Simulation summary

DFT (r2SCAN) gives TaNi$_3$ (space group Pm$\bar{3}$m) a formation energy from the elements of -0.17 eV/atom.

DFT (PBE) predicts that cobaltite (CoAsS) has a density of 6.34 g/cm^3 and an energy of cohesion of 4.14 eV/atom. When CoAsS (Pca21) is measured, the density is 6.275 g/cm³ (cobaltite, X-ray).

DFT (r2SCAN) predicts that YCoTe (space group F$\bar{4}$3m) has a formation energy from the elements of -0.71 eV/atom.

DFT (r2SCAN) predicts that NaBO2 (space group R-3c) (gap: HSE06, wavelength: 589, thickness: 500) has a computed Kane energy at the minimum direct band gap of 0.02 eV.

DFT (r2SCAN) gives RuSe2 (space group I-42d) a density of 5.64 g/cm^3, a formation energy with respect to competing phases of 488 meV/atom, an energy of cohesion of 3.82 eV/atom and a density of states at the Fermi energy of 0.77 per eV per atom. As measured, RuSe2 (Pa-3) has a cohesive energy of 4.59 eV per atom (heats of formation). As measured, RuSe2 (pyrite, Pa-3) has a density of 8.25 g/cm³.

r²SCAN+U gives LiFe2NbO6 (space group R3) a density of 4.89 g/cm^3 and a formation energy with respect to competing phases of 39 meV/atom.

DFT (r2SCAN) predicts that Nb$_3$WB$_2$C$_3$ (space group R3m) has a formation energy from the elements of -0.52 eV/atom.

DFT (r2SCAN) gives KCo$_3$Se$_3$ (space group Immm) a cell volume per atom of 22.1 Å³ per atom.

DFT (r2SCAN) gives BaYb$_4$O$_5$ (space group R$\bar{3}$m) a total magnetic moment per atom of 0.07 μB per atom.

DFT (r2SCAN) gives NaHf$_2$N$_3$ (space group I4/mmm) a computed E$_g$^dir of 2.13 eV.

DFT (r2SCAN) gives NaLaMgH$_6$ (space group P3) a density of 3.20 g/cm^3, a formation energy with respect to competing phases of 24 meV/atom and an energy of cohesion of 2.75 eV/atom.

DFT (PBE) gives ZnZr(BO3)2 (space group R-3) a density of 4.45 g/cm^3, a formation energy with respect to competing phases of 50 meV/atom and an energy of cohesion of 6.34 eV/atom.

DFT (PBE) gives BiPdAuO$_4$ (space group C2/c) a cell volume per atom of 13.5 Å³ per atom.

r²SCAN+rVV10 predicts that CaTm$_2$O$_4$ (space group Fd$\bar{3}$m) has a cell volume per atom of 14.9 Å³ per atom.

DFT (r2SCAN) predicts that Li$_5$BiO$_4$ (space group P2$_1$/m) has a cell volume per atom of 10.6 Å³ per atom.

hybrid DFT (HSE06) predicts that Lu$_3$AlO$_6$ (space group R3) has a computed E$_g$^dir of 6.17 eV.

DFT (r2SCAN) predicts that LiN$_3$ (space group C2/m) has a computed E$_g$^dir of 4.62 eV.

DFT (PBE) predicts that Cs2PdCl4 (space group P4/mmm) has a formation energy from the elements of -1.46 eV/atom.

optB86b-vdW predicts that 1T-Nb$_2$CS$_2$ has a formation energy from the elements of -0.99 eV/atom.

DFT (r2SCAN) gives RbAuTe (space group P6$_3$/mmc) a total magnetic moment per atom of 0.00 μB per atom.

the filling of voids (a learned potential's choice of filling) predicts that CoGeF$_8$ (space group P2$_1$/c) has an incorporated Li content x (atoms/f.u.) of 1.

DFT (r2SCAN) gives CoIr3Be3 (space group R-3) a maximum local magnetic moment of 2.29 μ_B, a spontaneous magnetization of 0.36 T, a spin polarization ratio at the Fermi energy (absolute value) of 20 % and an energy of the lowest non-ferromagnetic order relative to the ferromagnetic state of 4 meV per magnetic atom.

DFT (r2SCAN) gives Mn$_3$BiSb$_2$ (space group Cmcm) a density of 7.60 g/cm^3, a formation energy with respect to competing phases of 0 meV/atom, an energy of cohesion of 3.01 eV/atom and a density of states at the Fermi energy of 0.42 per eV per atom.

DFT (r2SCAN) predicts that HfTaSi (space group Pnma) has a B$_0$ of 179 GPa, a shear modulus of 103 GPa and a Young's modulus E of 260 GPa.

r²SCAN+D4 gives Sb$_2$Te$_3$ (space group P4/nmm) a cell volume per atom of 30.7 Å³ per atom. Experiment gives Sb2Te3 (R-3m) a volume of 31.97 Å³/atom (302 K, diffraction).

DFT (PBE) gives Li6UN4 (space group P-42m) (no spin) a formation energy from the elements of -0.55 eV/atom.

r²SCAN linear response, Monte Carlo predicts that CsMnScTe$_3$ (space group Cmcm) has an antiferromagnetic ordering temperature T_N from linear-response exchange parameters of 132 K.

DFT (r2SCAN) gives Ta$_3$NiN (space group Cmcm) a cell volume per atom of 13.7 Å³ per atom.

r²SCAN+U predicts that MnCrTcO6 (space group P42nm) has a computed E$_g$^dir of 0.63 eV.

r²SCAN+rVV10 gives K$_2$MnSnTe$_4$ (space group I$\bar{4}$2m) a computed energy band gap of 1.04 eV.

DFT (PBE) predicts that K$_2$TiO$_3$ (space group Cmcm) has a computed energy band gap of 3.49 eV.

DFT (r2SCAN) gives Ti$_6$Mn$_7$H$_3$ (space group R32) a formation energy from the elements of -0.20 eV/atom.